Simulation summary

According to r2SCAN, AlN in P4₂/mnm (-3% [110] uniaxial strain) has a lattice parameter along the a axis of 5.212 Å, a lattice parameter c of 3.125 Å, a ρ of 3.208 g/cc, a mean distance to the closest neighbouring atom of 1.855 Å, a shortest N–neighbor distance in the first coordination shell of 1.846 Å and a longest N–X distance (X = first-shell neighbor) of 1.901 Å. Measurements on unstrained AlN (2H, P63mc) find a density of 3.26 g/cm³.

According to r2SCAN, NbRhSn in F-43m has a lattice parameter along the a axis of 6.169 Å, a ρ of 8.899 g/cc and a mean distance to the closest neighbouring atom of 2.671 Å. In experiments on it, a = 6.132 Å (diffraction) and the density is 9.06 g/cm³ (AgAsMg type, powder, X-ray density).

At the r2SCAN level, Ni2Al in Cmc21 shows a lattice parameter along the a axis of 2.582 Å, a cell parameter along the b axis of 8.118 Å, a lattice parameter c of 6.660 Å, a ρ of 6.870 g/cc and a mean distance to the closest neighbouring atom of 2.439 Å.

At the HSE06 level, CdZn₂S₂Se in Imm2 shows a lattice parameter along the a axis of 3.973 Å, a cell parameter along the b axis of 12.08 Å, a lattice parameter c of 5.666 Å, a ρ of 4.717 g/cc, a mean distance to the closest neighbouring atom of 2.402 Å and an average distance from Cd to its 4 nearest neighbors of 2.585 Å.

At the r2SCAN level, ordered InAs₀.₂₅P₀.₂₅Sb₀.₅ in I4̄ shows a lattice parameter along the a axis of 6.285 Å, a lattice parameter c of 12.51 Å, a ρ of 5.436 g/cc, a mean distance to the closest neighbouring atom of 2.652 Å, a shortest P–neighbor distance in the first coordination shell of 2.583 Å and a longest P–X distance (X = first-shell neighbor) of 2.583 Å.

At the r2SCAN level, Sc₂Ni₂Ge in Immm ((010) biaxial strain, ε = +1%) shows a lattice parameter along the a axis of 4.052 Å, a cell parameter along the b axis of 5.000 Å, a lattice parameter c of 7.821 Å, a ρ of 5.867 g/cc, a mean distance to the closest neighbouring atom of 2.508 Å and a shortest Ni–neighbor distance in the first coordination shell of 2.359 Å.

At the r2SCAN+D3(BJ) level, ordered WS₁.₂₅Se₀.₇₅ in P3m1 shows a lattice parameter along the a axis of 3.214 Å, a lattice parameter c of 25.33 Å, a ρ of 8.302 g/cc, a mean distance to the closest neighbouring atom of 2.447 Å, a shortest Se–neighbor distance in the first coordination shell of 2.513 Å and a longest Se–X distance (X = first-shell neighbor) of 2.519 Å.

According to r2SCAN, GaBNSb in P3m1 ((0001) biaxial strain, ε = +3.6%) has a lattice parameter along the a axis of 3.580 Å, a lattice parameter c of 5.787 Å, a ρ of 5.592 g/cc, a mean distance to the closest neighbouring atom of 1.887 Å, a shortest B–neighbor distance in the first coordination shell of 1.554 Å and a longest B–X distance (X = first-shell neighbor) of 1.554 Å.

According to r2SCAN, Zn₃CoN in P4/mmm (-2% [001] uniaxial strain) has a lattice parameter along the a axis of 4.173 Å, a lattice parameter c of 3.555 Å, a ρ of 7.217 g/cc, a mean distance to the closest neighbouring atom of 2.094 Å, a shortest Co–neighbor distance in the first coordination shell of 1.777 Å and a longest Co–X distance (X = first-shell neighbor) of 1.777 Å.

At the r2SCAN level, ordered Hf₀.₂₅Ti₀.₇₅N in Pmmm shows a lattice parameter along the a axis of 3.063 Å, a cell parameter along the b axis of 4.318 Å, a lattice parameter c of 6.111 Å, a ρ of 7.768 g/cc and a mean distance to the closest neighbouring atom of 2.128 Å.

According to HSE06, ordered In₀.₅Al₀.₅Sb₀.₂₅As₀.₇₅ in P4̄m2 has a lattice parameter along the a axis of 4.242 Å, a lattice parameter c of 11.99 Å, a ρ of 4.847 g/cc, a mean distance to the closest neighbouring atom of 2.568 Å, a shortest As–neighbor distance in the first coordination shell of 2.499 Å and a longest As–X distance (X = first-shell neighbor) of 2.638 Å.

According to r2SCAN, Ba6InGaO10 in I-42m (+3% biaxial strain in the (001) plane) has a lattice parameter along the a axis of 7.460 Å, a lattice parameter c of 11.86 Å, a ρ of 5.879 g/cc, a mean distance to the closest neighbouring atom of 2.274 Å, a shortest In–neighbor distance in the first coordination shell of 2.030 Å and a longest In–X distance (X = first-shell neighbor) of 2.030 Å.

At the r2SCAN level, CaMgSe₂ in R3̄m shows a lattice parameter along the a axis of 4.033 Å, a lattice parameter c of 19.77 Å, a ρ of 3.976 g/cc and a mean distance to the closest neighbouring atom of 2.815 Å.

According to PBEsol, MgSc2Pd3 in P4/mmm has a lattice parameter along the a axis of 3.283 Å, a lattice parameter c of 9.379 Å, a ρ of 7.121 g/cc and a mean distance to the closest neighbouring atom of 2.792 Å.

According to r2SCAN, AgAlS₂ in P4̄m2 (under an applied pressure of 1.5 GPa) has a lattice parameter along the a axis of 3.702 Å, a lattice parameter c of 6.060 Å, a ρ of 3.978 g/cc, a mean distance to the closest neighbouring atom of 2.330 Å, a shortest S–neighbor distance in the first coordination shell of 2.261 Å and a longest S–X distance (X = first-shell neighbor) of 2.535 Å. Measurements on AgAlS2 (chalcopyrite, I-42d) at ambient pressure find a density of 3.94 g/cm³.

According to r2SCAN, TaIr₂Au in Immm has a lattice parameter along the a axis of 4.047 Å, a cell parameter along the b axis of 4.050 Å, a lattice parameter c of 7.616 Å, a ρ of 20.28 g/cc, a mean distance to the closest neighbouring atom of 2.778 Å and an average distance from Au to its 12 nearest neighbors of 2.807 Å.